According to GGA-PBEsol, hexagonal Mg6AuGa2 (space group No. 189) has an average volume per atom of 19.6 A^3/atom.
At the r²SCAN level, monoclinic CuNi2O4 (space group No. 10) shows an average volume per atom of 10.1 A^3/atom.
According to r²SCAN+rVV10, BiSeI (space group Cmc21) has an average volume per atom of 36.0 A^3/atom. As measured, BiSeI (Pnma) has a volume of 32.34 Å³/atom (293 K, diffraction).
At the r²SCAN level, orthorhombic Nd3TaO7 (space group No. 63) shows an average volume per atom of 14.4 A^3/atom. Experimentally, Nd3TaO7 (C2221) has a volume of 14.38 Å³/atom (298 K, diffraction).
According to r²SCAN, Th2Pt3Te (space group P4mm) has an average volume per atom of 25.6 A^3/atom.
At the r²SCAN+rVV10 level, tetragonal PbLa2S4 (space group No. 122) shows an average volume per atom of 24.1 A^3/atom.
According to r²SCAN+rVV10, tetragonal Cu2CdTiSe4 (space group No. 121) has an average volume per atom of 22.9 A^3/atom.
According to r²SCAN+rVV10, orthorhombic CuSi2P3 (space group No. 44) has an average volume per atom of 17.7 A^3/atom.
According to r²SCAN+rVV10, TcO2F3 (space group P21/c) has an average volume per atom of 12.9 A^3/atom.
According to r²SCAN, tetragonal MoCu2Ga4 (space group No. 139) has an average volume per atom of 15.2 A^3/atom.
According to r²SCAN, tetragonal MgTl2 (space group No. 139) has an average volume per atom of 26.3 A^3/atom.
At the r²SCAN+rVV10 level, monoclinic Te3O5F2 (space group No. 4) shows an average volume per atom of 14.5 A^3/atom.
According to r²SCAN+rVV10, monoclinic Zn2PdBr6 (space group No. 5) has an average volume per atom of 28.7 A^3/atom.
At the GGA-PBE level, rhombohedral Na4AuPbSb (space group No. 160) shows an average volume per atom of 27.2 A^3/atom.
According to r²SCAN, LiGaTiS4 (space group I-4) has an average volume per atom of 22.7 A^3/atom.
At the r²SCAN level, monoclinic BaN2 (space group No. 15) shows an average volume per atom of 18.5 A^3/atom. As measured, it has a volume of 18.39 Å³/atom (295 K, diffraction).